DFT-PBEsol predicts that intermetallic Ti2Cr [#63] (+2.4% uniaxial strain along [010], other dimensions held) (remark: without LO-TO splitting) has a maximum zone-center phonon frequency (no LO-TO splitting) of 262 1/cm.
MACE-MPA-0 (machine-learned potential) gives KScSeTe [R3m] (remark: without LO-TO splitting) a maximum zone-center phonon frequency (no LO-TO splitting) of 235 1/cm.
DFT (r2SCAN) gives Cd4HgSeTe4 [I-4m2] (remark: without LO-TO splitting) a maximum zone-center phonon frequency (no LO-TO splitting) of 168 1/cm.
PBEsol+D3(BJ)-ATM gives CsRbTe [P4/nmm] (+3% biaxial strain in the (001) plane, other dimensions held) (remark: without LO-TO splitting) a maximum zone-center phonon frequency (no LO-TO splitting) of 81 1/cm.
DFT-PBEsol predicts that intermetallic Ti2WPd [#123] (remark: without LO-TO splitting) has a maximum zone-center phonon frequency (no LO-TO splitting) of 315 1/cm.
DFT-PBEsol gives Zn2PN3 [#36] (-2% uniaxial strain along [100]) (remark: without LO-TO splitting) a maximum zone-center phonon frequency (no LO-TO splitting) of 985 1/cm.
PET-MAD-S 1.6 (machine-learned potential) gives δ-WC (-1.5% biaxial strain in the (11-20) plane) (remark: without LO-TO splitting) a maximum zone-center phonon frequency (no LO-TO splitting) of 624 1/cm.
DFT (r2SCAN) predicts that the gold indium sulfide AuInS2 [#122] (on the lattice of AgInS2) (remark: without LO-TO splitting) has a maximum zone-center phonon frequency (no LO-TO splitting) of 305 1/cm.
Measurements on unstrained Si (4-layer polytype, P63/mmc) find a highest zone-centre phonon of 516 cm⁻¹ (powder, Raman at room temperature). modified Tersoff (force field) gives lonsdaleite Si (+0.5% uniaxial strain along [0001]) (remark: without LO-TO splitting) a maximum zone-center phonon frequency (no LO-TO splitting) of 612 1/cm.
DFT (r2SCAN) predicts that In4As2NP [#8] (+3% uniaxial strain along [001], other dimensions held) (remark: without LO-TO splitting) has a maximum zone-center phonon frequency (no LO-TO splitting) of 438 1/cm.
DFT (r2SCAN) gives C40 NbSi2 (remark: without LO-TO splitting) a maximum zone-center phonon frequency (no LO-TO splitting) of 397 1/cm.
Measurements on BaO (Fm-3m) find a highest zone-centre phonon of 146 cm⁻¹ (infrared TO mode). PET-OMat-S (machine-learned potential) gives NiAs-type BaO [P63/mmc] (remark: without LO-TO splitting) a maximum zone-center phonon frequency (no LO-TO splitting) of 410 1/cm.
DFT-PBEsol gives the lithium silver bromide Li3AgBr4 [#121] (remark: without LO-TO splitting) a maximum zone-center phonon frequency (no LO-TO splitting) of 344 1/cm.
PET-OMat-S (machine-learned potential) predicts that L1₂-ordered AgPt3 (+2% uniaxial strain along [110]) (remark: without LO-TO splitting) has a maximum zone-center phonon frequency (no LO-TO splitting) of 187 1/cm.
PET-OMat-S (machine-learned potential) gives ordered InP0.8As0.2 [#160] (remark: without LO-TO splitting) a maximum zone-center phonon frequency (no LO-TO splitting) of 314 1/cm.
HSEsol gives intermetallic Ag2In3 [#164] (remark: without LO-TO splitting) a maximum zone-center phonon frequency (no LO-TO splitting) of 144 1/cm.
EAM (force field) predicts that intermetallic Ta4CuAu2 [#65] (remark: without LO-TO splitting) has a maximum zone-center phonon frequency (no LO-TO splitting) of 249 1/cm.
MACE-MPA-0 (machine-learned potential) gives CuIn2AsSe2 [I-4m2] (+3% biaxial strain in the (001) plane, other dimensions held) (remark: without LO-TO splitting) a maximum zone-center phonon frequency (no LO-TO splitting) of 199 1/cm.
DFT (LDA) gives L12 Rh3Ta (-2.4% uniaxial strain along [110]) (remark: without LO-TO splitting) a maximum zone-center phonon frequency (no LO-TO splitting) of 260 1/cm.
DFT-PBEsol gives HfSi3C4 [#115] (remark: without LO-TO splitting) a maximum zone-center phonon frequency (no LO-TO splitting) of 844 1/cm.
hybrid DFT (HSE06) predicts that the platinum aluminum germanide Pt5AlGe [#123] (remark: without LO-TO splitting) has a maximum zone-center phonon frequency (no LO-TO splitting) of 250 1/cm.
rVV10 gives GaHgSSe [#160] (remark: without LO-TO splitting) a maximum zone-center phonon frequency (no LO-TO splitting) of 277 1/cm.
optPBE-vdW predicts that ordered GaTe0.75Se0.25 [#156] (remark: without LO-TO splitting) has a maximum zone-center phonon frequency (no LO-TO splitting) of 273 1/cm.
hybrid DFT (HSE06) gives the strontium sulfide SrS3 [#41] (remark: without LO-TO splitting) a maximum zone-center phonon frequency (no LO-TO splitting) of 513 1/cm.